Calculated properties

Task: estimate the HSE06 hybrid DFT result for Ba4SrAu2S7O (space group Cm, #8) (+1.5% (100) biaxial strain).
Answer: frequency of the lowest Γ-point optical mode (negative values denote imaginary frequencies) 42.72 cm⁻¹

Task: estimate the vdW-DF-cx result for Al4NAs3 (space group Amm2, #38) (+1% (010) biaxial strain) (remark: doubtful: the average over energy may be far from the value at the Fermi level itself, and can even change the other way).
Answer: near-Fermi-level density of states (DOS, window half-width ≈ 0.2 eV) 0.116 states/eV per atom

Q: What does WC give for K3P (space group P6/mmm, #191)?
A: The near-Fermi-level density of states (DOS, window half-width ≈ 0.2 eV) is 0.659 states/eV per atom and the average band velocity magnitude at E_F is 1.233 10⁵ m/s.

Q: What does r2SCAN meta-GGA give for LaScAu2O6 (space group P2/m, #10)?
A: The mean distance between the lanthanum site and the 4 closest atoms is 2.287 Å.

Task: estimate the DFT-LDA result for AuCu5 (space group P-62m).
Answer: formation energy per atom 0.00 eV/atom

Q: What does SOGGA give for Ba2SbBr (space group P4/mmm)?
A: The frequency of the lowest Γ-point optical mode (negative values denote imaginary frequencies) is 33.57 cm⁻¹.

Q: What does B3LYP give for Ti2Pd2GeSi (space group R3m, #160)?
A: The calculated E_g^dir is 2.095 eV, the shear modulus (VRH average) is 53.65 GPa, the VRH-averaged elastic modulus E is 142.8 GPa, the C11 is 229.9 GPa, the C12 is 104.4 GPa and the C13 is 87.97 GPa.

Task: estimate the r2SCAN meta-GGA result for ilmenite-type ZnGeO3 (+3% biaxial (11-20) strain at constant perpendicular cell length).
Answer: frequency of the lowest Γ-point optical mode (negative values denote imaginary frequencies) 103.7 cm⁻¹, average high-frequency dielectric constant 4.124 and orientationally averaged refractive index in the long-wavelength limit 2.031

Q: What does HSE06 hybrid DFT give for K2NaBi (space group F-43m, #216)?
A: The calculated energy gap is 0.52 eV.

Task: estimate the HSE06 hybrid DFT result for TaWMo2 (space group Cmmm, #65).
Answer: formation energy per atom -0.07 eV/atom

Q: What does PET-MAD-S 1.6+D3(BJ) (machine-learned potential) give for Sn2SSe3 (space group C2/m, #12) (remark: without LO-TO splitting)?
A: The ω_max(Γ) is 303 cm⁻¹.

Task: estimate the MACE-MPA-0 (machine-learned potential) result for AlNbO4 (space group F-43m, #216).
Answer: v_L (polycrystal) 7.066 km s⁻¹, v_t (polycrystal) 2.880 km s⁻¹ and Debye temperature (elastic) 334.7 K

Q: What does r²SCAN+rVV10 give for MnCo2Al (space group Fm-3m, #225) (+0.8% (001) biaxial strain)?
A: The net magnetic moment μ is 1.04 μB/atom.
Measurements on unstrained MnCo2Al (Fm-3m) find a saturation moment per atom of 1.002 μB (polycrystal, 4.2 K, magnetisation at 70 kOe).

Q: What does DFT-LDA give for rutile GeO2 (space group P42/mnm) (-1% uniaxial strain along [110])?
A: The strain energy is 1.339 meV per atom and the uniaxial stress (tension positive) is -4.743 GPa.

Q: What does HSE06 hybrid DFT give for antiperovskite Ca3SnO (space group Pm-3m)?
A: The average volume per atom is 22.5 Å3/atom.
Experiment gives it a volume of 22.59 Å³/atom (diffraction).

Task: estimate the r²SCAN+SOC result for BaRh2Sn (space group R-3m).
Answer: average volume per atom 25.3 Å3/atom